Within r²SCAN, NiMoP2 [P63/mmc] ([0001] axis strained uniaxially by +2.4%) (remark: without LO-TO splitting) is found to have a highest optical phonon frequency at Γ of 394 cm^-1.
L10 PtFe [P4/mmm] was studied in PW91, where its net spin moment equals 0.0 Bohr magnetons per atom. When it is measured, the net moment is 1.7 μB/atom.
CaCdMo2O8 [I-4] (under biaxial strain of -0.5% in the (100) plane) was studied in GGA-PBEsol, where its cell length c equals 11.13 Å, its density equals 5.274 g/cc, its average nearest-neighbor distance ⟨d_NN⟩ equals 1.874 Å, its minimum first-shell distance around Cd equals 2.379 Å, its maximum first-shell Cd–neighbour separation r_max equals 2.425 Å and its lattice strain perpendicular to the (100) planes equals 0.509 %.
Within LDA, CdS [P63mc] (in the CdSe lattice) (remark: without LO-TO splitting) is found to have a highest optical phonon frequency at Γ of 253 cm^-1. Experiment gives CdS (F-43m) a highest zone-centre phonon of 246 cm⁻¹ (film, 4.1 nm, 100 K, in situ resonant Raman).
trippkeite CuAs2O4 was studied in r²SCAN, where its net spin moment equals 0.1 Bohr magnetons per atom. In experiments on it, the net moment is 0.15 μB/atom (at 1.85 K, by SQUID magnetometry, on randomly oriented crystals).
Within PBE+D4, β-InGaO3 is found to have a volume per atom of 13 Å³/atom. In the lab, InGaO3 (P63/mmc) shows a volume of 11.42 Å³/atom (diffraction).
Within GGA-PBEsol, Pb2ZrTiO6 [I4mm] is found to have an average high-frequency dielectric constant of 6.873, a n_avg (long-wavelength limit, mean over directions) of 2.622 and a birefringence (n_e − n_o) of -0.061. When PbZr0.5Ti0.5O3 (alloy, P4mm) is measured, the refractive index is 2.54 (film, ellipsometry at 633 nm). When PbZr0.5Ti0.5O3 (perovskite, P4mm) is measured, the electronic permittivity is 5.64 (film, spectroscopic ellipsometry).
t-ZrO2 was studied in PET-OMat-S+D3(BJ) (machine-learned potential), where its c44 equals 33.77 GPa and its VRH Poisson's ratio equals 0.318. Experimentally, ZrO2 (P42/nmc) has a Poisson's ratio of 0.32 (tetragonal, ceramic).
Hf2ZrTiS8 [P2/m] ([010] axis strained uniaxially by +3%) was studied in PBE+D3(BJ), where its E_strain equals 7.527 meV per atom and its uniaxial stress σ (positive in tension) equals 3.770 GPa.
Within GGA-PBE, alpha-quartz GeO2 [P3221] (+1.5% biaxial strain in the (11-20) plane) is found to have a volume per atom of 15 Å³/atom. When unstrained GeO2 (P3121) is measured, the volume is 13.54 Å³/atom (298 K, diffraction).
Within PET-OMat-S (machine-learned potential), PdFePt3Ni3 [P-4m2] is found to have a c44 of 96.30 GPa, a VRH Poisson's ratio of 0.323, a polycrystalline longitudinal elastic wave velocity v_l of 4.549 km/s, an isotropic aggregate V_S of 2.325 km/s and a Debye characteristic temperature from elastic data of 326.2 K.
Within GGA-PBEsol, KTiZr2O6 [P4/mmm] is found to have an electronic density of states at the Fermi level N(E_F) of 0.220 states/eV per atom, a spin polarisation of the electronic states near the Fermi level of 100 % and a maximum spin magnetic moment on a single atom of 1.011 μB.
Within LDA, rutile SnO2 (under biaxial strain of -2% in the (110) plane) (remark: without LO-TO splitting) is found to have a highest optical phonon frequency at Γ of 793 cm^-1. When unstrained SnO2 (P42/mnm) is measured, the highest zone-centre phonon is 781 cm⁻¹ (Raman).
BaZrNi10 [P6/mmm] was studied in CHGNet 0.3.0 (machine-learned potential), where its volume per atom equals 14 Å³/atom.
In [I41/amd] was studied in GGA-PBEsol, where its volume per atom equals 27 Å³/atom. Experimentally, In (I4/mmm) has a volume of 26.02 Å³/atom (diffraction).
Within GGA-PBE, LiRhPdBi [F-43m] is found to have a calculated bandgap energy of 0.0 eV.